DFT results

1. rhombohedral B$_{13}$N$_2$, at 16 GPa: DFT-PBEsol volume 6.7 A^3/atom [expt.: B13N2 (R-3m) at ambient pressure: volume = 7.00 Å³/atom (297 K, diffraction)]
2. CdI2-type NiTe$_2$: optB88-vdW volume 23.6 A^3/atom [expt.: volume = 22.94 Å³/atom (diffraction)]
3. hexagonal VSi$_2$: DFT-PBEsol volume 12.5 A^3/atom [expt.: volume = 12.82 Å³/atom (diffraction)]
4. platinum palladium nickel silicide (PtPd$_2$Ni$_3$Si$_3$) [Amm2], +3.38% shear strain between [010] and [001]: MACE-MPA-0 (machine-learned potential) total energy per atom referenced to zero strain 2.849 meV/atom, shear stress 2.112 GPa
5. CdI2-type TiTe$_2$, on the lattice of ZrTe2: PBE+D3(BJ) average DOS within approximately ±0.2 eV of the Fermi level 0.480 states/eV per atom, average Fermi velocity 3.662 10⁵ m/s, polarization-averaged intraband plasma energy 2.699 eV, unscreened plasma energy in the basal plane 2.928 eV, intraband plasma energy for polarisation parallel to the c axis 2.171 eV, direction-averaged ρλ 29.22 10⁻¹⁶ Ω m²
6. ordered WSe$_{1.75}$Te$_{0.25}$ [P3m1], +3% biaxial strain in the (0001) plane: GFN1-xTB (tight binding) (remark: doubtful) conduction-band effective mass 0.74 m_e
7. Sc$_2$Ge$_2$Te$_5$ [P$\bar{3}$m1]: GLLB-SC calculated energy gap 1.15 eV
8. tungsten telluride (WTe$_2$), sheet, -1.6% uniaxial strain in its plane, at right angles to a shortest lattice vector: DFT-PBEsol average nearest-neighbour interatomic distance 2.698 angstrom, thickness between the outermost atoms 3.641 angstrom, shortest W–X distance (X in the first shell) 2.698 angstrom, maximum first-shell bond length around tungsten 2.708 angstrom, in-plane transverse strain 0.260 %
9. SnCs$_2$BrI$_5$ [I4mm]: DFT-PBE (remark: doubtful) directional harmonic mean hole mass ⟨1/m$_h$*⟩⁻¹ 0.974 m_e
10. ordered In$_{0.75}$Al$_{0.25}$P [Pmmm]: DFT-PBEsol formation energy 0.09 eV atom⁻¹
11. GeS [R3m]: LAK calculated energy gap 0.65 eV [expt.: GeS (Pnma): band gap = 1.6 eV]
12. scandium iron carbide (Sc$_2$Fe$_{17}$C$_3$) [R$\bar{3}$m], +2.4% uniaxial strain along [0001]: DFT-PBEsol mean transverse normal strain -0.466 %